Computed values

With DFT (r2SCAN), we obtain for hexagonal Zr6MgTe2 (P-62m) a calculated E_gap of 0.0 eV.

Calculations on trigonal Fe2HgBr6Cl2 (P-3) with hybrid DFT (HSE06) yield a calculated E_gap of 2.5 eV.

With hybrid DFT (HSE06), we obtain for Ag3HfBr8 (C222) a calculated E_gap of 0.0 eV.

With r2SCAN+U, we obtain for Sr2NpO5 (C2/c) a calculated E_gap of 2.7 eV.

With hybrid DFT (HSE06), we obtain for monoclinic C10H18CdO9 (C2/c) a calculated E_gap of 5.1 eV.

With hybrid DFT (HSE06), we obtain for tetragonal LiK5O2S (P4/mmm) a calculated E_gap of 2.5 eV.

With hybrid DFT (HSE06), we obtain for Ca2CoRhN2 (Pmmm) a calculated E_gap of 0.0 eV.

Calculations on C13H18BrNO2S (P-1) with hybrid DFT (HSE06) yield a calculated E_gap of 5.0 eV.

With hybrid DFT (HSE06), we obtain for rhombohedral Rh3CuO6 (R3) a calculated E_gap of 0.8 eV.

Calculations on cubic Cr4Cu3BiO12 (Im-3) with hybrid DFT (HSE06) yield a calculated E_gap of 1.6 eV.

With hybrid DFT (HSE06), we obtain for monoclinic Ti4CO5 (C2/m) a calculated E_gap of 0.0 eV.

With DFT (r2SCAN), we obtain for SrLa2GeN4 (Cmcm) a calculated E_gap of 0.8 eV.

With hybrid DFT (HSE06), we obtain for orthorhombic GdCo2CmO6 (Pmc21) a calculated E_gap of 2.6 eV.

Calculations on orthorhombic Sr3TeO4Br2 (Amm2) with hybrid DFT (HSE06) yield a calculated E_gap of 4.6 eV.

With hybrid DFT (HSE06), we obtain for monoclinic MnF2·2H2O (C2/m) a calculated E_gap of 5.1 eV.

Calculations on rhombohedral SrBaPI (R3m) with hybrid DFT (HSE06) yield a calculated E_gap of 2.1 eV.

With hybrid DFT (HSE06), we obtain for trigonal Ca3N2 (P-3m1) a calculated E_gap of 2.8 eV. As measured, Ca3N2 (α, anti-bixbyite, Ia-3) has a band gap of 1.55 eV.

Calculations on triclinic C16H12Ca3N2O16 (P-1) with hybrid DFT (HSE06) yield a calculated E_gap of 4.3 eV.

With r2SCAN+rVV10, we obtain for AgTiPS5 (P-1) a calculated E_gap of 0.9 eV.

With DFT (r2SCAN), we obtain for cubic K2SiF6 (Fm-3m) a calculated E_gap of 8.6 eV. When it is measured, the optical gap is 9.6 eV (powder, 7.3 K, exciton peak in synchrotron VUV luminescence excitation spectrum).

Calculations on trigonal Sn2Ag2YLa (P3m1) with hybrid DFT (HSE06) yield a calculated E_gap of 0.0 eV.

With DFT (r2SCAN), we obtain for SrRh2GaGe (P4/nmm) a calculated E_gap of 0.0 eV.

Calculations on tetragonal Pu4NpO10 (I4/m) with hybrid DFT (HSE06) yield a calculated E_gap of 2.3 eV.

With hybrid DFT (HSE06), we obtain for Ba2SnF8 (C2/m) a calculated E_gap of 6.7 eV.

With hybrid DFT (HSE06), we obtain for Ca2Ir2GeSi (P4mm) a calculated E_gap of 0.0 eV.

With hybrid DFT (HSE06), we obtain for monoclinic SnPb2CaCl8 (P2/m) a calculated E_gap of 3.7 eV.

With GW (G₀W₀@r2SCAN), we obtain for cubic ZrO2 (Fm-3m) a calculated E_gap of 5.2 eV. Measurements on it find a band gap of 5.8 eV (cubic fluorite, indirect).

Calculations on tetragonal Cu3Ra2O4Cl2 (I4/mmm) with hybrid DFT (HSE06) yield a calculated E_gap of 1.8 eV.

With hybrid DFT (HSE06), we obtain for LiCo(SO4)F (P-1) a calculated E_gap of 5.0 eV.

With DFT (r2SCAN), we obtain for tetragonal AlZnPdRh (P4mm) a calculated E_gap of 0.0 eV.

With hybrid DFT (HSE06), we obtain for hexagonal MoZnN2 (P63/mmc) a calculated E_gap of 1.0 eV.

Calculations on C9H12O4 (P1) with hybrid DFT (HSE06) yield a calculated E_gap of 4.5 eV.